We ran PBEsol on LuNiZnIn4 (P4/mmm) and found that its average volume per atom is 20.0 Å3/atom. When Hg2Te2SO8 (C2/c) is calculated with HSE06, the average volume per atom is 21.0 Å3/atom. We ran r²SCAN on cubic perovskite CaCsCl$_{3}$ and found that its average volume per atom is 31.6 Å3/atom. When InNb$_{2}$TaC$_{2}$ (R3m) is calculated with r²SCAN, the average volume per atom is 14.1 Å3/atom. We ran r²SCAN on MoRuB3 (P63mc) and found that its average volume per atom is 9.8 Å3/atom. When PtNa$_{2}$S$_{2}$ (C2/m) is calculated with r²SCAN+rVV10, the average volume per atom is 20.2 Å3/atom. We ran PBE on Al$_{6}$Be$_{3}$Ni$_{2}$La (P6/mmm) and found that its average volume per atom is 15.2 Å3/atom. We ran r²SCAN on Ru$_{4}$LaP$_{12}$ (Im$\bar{3}$) and found that its average volume per atom is 15.5 Å3/atom. When H$_{3}$F$_{6}$N (P2$_{1}$) is calculated with r²SCAN+D3, the average volume per atom is 11.7 Å3/atom. When Hg$_{2}$Mn$_{4}$Sr$_{3}$P$_{6}$ (C2/m) is calculated with r²SCAN+rVV10, the average volume per atom is 21.7 Å3/atom. When BaN2 (C2/m) is calculated with r²SCAN+D3, the average volume per atom is 19.1 Å3/atom. Experiment gives BaN2 (C2/c) a volume of 18.39 Å³/atom (295 K, diffraction). We ran r²SCAN on NaSnP (R3m) and found that its average volume per atom is 26.1 Å3/atom. We ran r²SCAN on RbZn2As2H (P3m1) and found that its average volume per atom is 22.0 Å3/atom. We ran optB86b-vdW on Ta$_{2}$NSe$_{2}$ (P$\bar{3}$m1) and found that its average volume per atom is 17.2 Å3/atom. When Sr4SiAs4 (I-42m) (no spin) is calculated with r²SCAN+rVV10, the average volume per atom is 28.5 Å3/atom. We ran PBE on SnPtCa (F$\bar{4}$3m) and found that its average volume per atom is 25.0 Å3/atom. We ran r²SCAN on NbS2 (R3m) and found that its average volume per atom is 20.4 Å3/atom. We ran r²SCAN on Mo2ReTc (P42/mmc) and found that its average volume per atom is 15.2 Å3/atom. When RhTaP (Pnma) is calculated with r²SCAN, the average volume per atom is 14.1 Å3/atom. When K3SbS3 (R3m) is calculated with r²SCAN, the average volume per atom is 30.6 Å3/atom. When Rh$_{2}$O$_{3}$(II) is calculated with r²SCAN, the average volume per atom is 10.2 Å3/atom. We ran r²SCAN on TiSnO4 (Pm) and found that its average volume per atom is 11.4 Å3/atom. When ZnNa$_{2}$Rb$_{2}$P$_{2}$ (R$\bar{3}$m) is calculated with r²SCAN, the average volume per atom is 31.9 Å3/atom. We ran r²SCAN+rVV10 on K6HCl3 (P3m1) and found that its average volume per atom is 36.6 Å3/atom.